Calculated properties

* Rb₃Nb₂AsSe₁₁ (space group Cc, No. 9): revPBE+D3 formation energy -0.7 eV/atom
* cesium dysprosium cadmium selenide CsDyCdSe₃ (space group Cmcm, No. 63): DFT-PBE formation energy -1.4 eV/atom
* rock salt TaC (space group Fm3̄m, No. 225): HSE06+D3 formation energy -0.8 eV/atom [expt.: formation enthalpy = -35 kcal/mol (298 K)]
* CaZnOS (space group P6₃mc, No. 186): DFT-PBEsol formation energy -1.9 eV/atom
* NiCr2O4 (space group Fd-3m): HSE06+D3 (remark: D3 may have made this false) formation energy -2.1 eV/atom [expt.: formation enthalpy = -1375.7 kJ/mol (cubic, 298 K)]
* chalcopyrite TlCuSe₂: PBE+D3 formation energy -0.2 eV/atom [expt.: formation enthalpy = -97.2 kJ/mol (298 K, EMF)]
* Heusler Ru₂VSi: RPBE formation energy -0.5 eV/atom
* rubidium indium sulfide RbInS₂ (space group C2/c, No. 15): DFT-r2SCAN formation energy -1.2 eV/atom
* La-Ni compound LaNi (space group Cmcm, No. 63): PBE0 formation energy -0.3 eV/atom [expt.: formation enthalpy = -49.6 kJ/mol (298 K, high temperature calorimetry)]
* SbSBr (space group Pnma, No. 62): HSEsol formation energy -0.5 eV/atom
* double perovskite Cs₂NaFeCl₆ (space group Fm3̄m, No. 225): DFT-PBEsol formation energy -1.6 eV/atom
* NbS₂Cl₂ (space group C2/m, No. 12): DFT-PBE (remark: it relaxed far from the starting structure) formation energy -1.1 eV/atom
* layered LiCoO2 (space group R-3m): DFT-HSE06 formation energy -1.7 eV/atom [expt.: formation enthalpy = -678.1 kJ/mol (powder, 298 K, high-temperature oxide melt drop solution calorimetry)]
* Pr-Pt compound PrPt (space group Pnma, No. 62): DFT-r2SCAN formation energy -1.2 eV/atom [expt.: PrPt (Cmcm): formation enthalpy = -206.9 kJ/mol (298 K, high temperature calorimetry)]
* orpiment (As2S3) (space group P21/c): DFT-r2SCAN formation energy -0.2 eV/atom [expt.: formation enthalpy = -85.8 kJ/mol (α, orpiment, 298.15 K)]
* B2 ZrCo: PBE0 formation energy -0.5 eV/atom [expt.: formation enthalpy = -71.6 kJ/mol (298 K, direct synthesis calorimetry)]
* B₄C (space group Cm, No. 8): DFT-PBE formation energy -0.1 eV/atom [expt.: B4C (R-3m): formation enthalpy = -71 kJ/mol, or -0.147 eV/atom (298 K)]
* avicennite (Tl₂O₃): r²SCAN+D3 formation energy -0.8 eV/atom [expt.: formation enthalpy = -93.3 kcal/mol, or -0.809 eV/atom (298 K)]
* LiGdF4 (space group I41/a): PBE0 formation energy -3.9 eV/atom
* MnP-type NiSi: HSEsol formation energy -0.6 eV/atom [expt.: formation enthalpy = -20.5 kcal/mol (298 K)]
* Cs₂W₃O₉(TeO₃) (space group P6₃, No. 173): r²SCAN+D4 formation energy -2.2 eV/atom
* tantalum chloride TaCl₅ (space group C2/m, No. 12): DFT-PBE (remark: it relaxed far from the starting structure) formation energy -1.4 eV/atom [expt.: formation enthalpy = -857 kJ/mol (298 K)]
* Cs₂CdGe₃S₈ (space group P2₁2₁2₁, No. 19): DFT-PBE formation energy -0.7 eV/atom
* beta-SrCN₂: DFT-r2SCAN formation energy -1.0 eV/atom [expt.: SrCN2 (phase not stated): formation enthalpy = -72.5 kcal/mol (298 K)]